DFT results

Calculations on a sheet of orthorhombic GeS (Pnma) (1 layer) with PBE0@PBE yield a calculated band gap Eg of 3.0 eV. Measurements on GeS (Pnma) find a band gap of 1.6 eV (nanostructure, 60 layers, absorption edge). With PBEsol, we obtain for a MoIr(11-20) slab (P-6m2) (9.6 Å thin film) a calculated band gap Eg of 0.0 eV. Measurements on bulk MoIr (Pmma) find a band gap of 0 eV (a metal, no gap). With HSE06, we obtain for ZrTiO4 (C2/m) a calculated band gap Eg of 4.3 eV. When ZrTiO4 (alloy, Pbcn) is measured, the band gap is 3.65 eV (diffuse reflectance at room temperature). Calculations on Ge2Si (Pmn21) with HSE06 yield a calculated band gap Eg of 1.1 eV. With PBE, we obtain for a NiPd(11-20) slab (R-3m) (5.3 Å thin film) a calculated band gap Eg of 0.0 eV. Calculations on a thin (001)-oriented layer of HfO2 (~8 Å thick) with HSE06 yield a calculated band gap Eg of 5.8 eV. Calculations on ordered InP0.4As0.6 (R3m) with optB88-vdW yield a calculated band gap Eg of 0.0 eV. Experimentally, InP0.4As0.6 (alloy, F-43m) has a band gap of 0.79 eV (film, 77 K, photoluminescence). Calculations on In6P2Sb3As (Pmm2) with HSE06+D4 yield a calculated band gap Eg of 0.3 eV. Calculations on a sheet of GaSe (P-6m2) (3 layers) with LDA yield a calculated band gap Eg of 1.3 eV. In the lab, GaSe (monolayer, P-6m2) shows a band gap of 3.5 eV (monolayer, film, scanning tunnelling spectroscopy). Calculations on In3Se2S (Cm) with optB88-vdW yield a calculated band gap Eg of 0.4 eV. Calculations on GeSb2Te4 (R3m) with HSE06 (remark: doubtful: the step to a band edge, which was taken from another method's bands, may not hold here) yield a calculated band gap Eg of 0.3 eV. With LDA, we obtain for ordered Cs0.25Rb0.75Au (Im-3m) a calculated band gap Eg of 0.0 eV. With HSE06, we obtain for a Pb4CdSTe4(11-20) slab (R3m) (8.8 Å thin film) a calculated band gap Eg of 1.6 eV. With LDA, we obtain for the (110) surface of NbNi2Al (Fm-3m) (6.3 Å film) a calculated band gap Eg of 0.0 eV. In experiments on bulk NbNi2Al (Heusler, Fm-3m), the band gap is 0 eV (a metal, no gap). With PBEsol, we obtain for RuCoAl4 (R-3m) a calculated band gap Eg of 0.0 eV. With HSE06@PBE, we obtain for a SnSeS(110) slab (Imma) (5.3 Å thin film) a calculated band gap Eg of 1.9 eV. In experiments on SnSeS (alloy, P-3m1), the band gap is 1.59 eV (nanostructure, diffuse reflectance). Calculations on an AgGaSbCl(11-20) slab (R3m) (8.7 Å thin film) with HSE06+D3(BJ) yield a calculated band gap Eg of 2.1 eV. With LDA, we obtain for a 2D form of ordered W0.5Mo0.5Se2 (C2/m) (1 ML) a calculated band gap Eg of 1.5 eV. Experimentally, W0.5Mo0.5Se2 (monolayer, P63/mmc) has an optical gap of 1.57 eV (monolayer, 300 K, photoluminescence). With PBE0@PBE, we obtain for HgMgSeTe (R3m) a calculated band gap Eg of 1.5 eV. With revPBE, we obtain for the (100) surface of BaFe2PAs (I4mm) (7.7 Å film) (remark: doubtful) a calculated band gap Eg of 0.0 eV. With HSE03, we obtain for a 2D form of ordered GeS1.4Se0.6 a calculated band gap Eg of 0.6 eV. Calculations on In3P2As (Cm) with HSEsol yield a calculated band gap Eg of 0.7 eV. Calculations on a 4H-ZnS(11-20) slab (P63mc) (3.8 Å thin film) with PBE yield a calculated band gap Eg of 3.6 eV. In experiments on bulk ZnS (4H, P63mc), the band gap is 3.85 eV. With rev-vdW-DF2, we obtain for a 2D form of CdI2-type FeI2 (layer count 2) (remark: not the ground state) a calculated band gap Eg of 0.0 eV.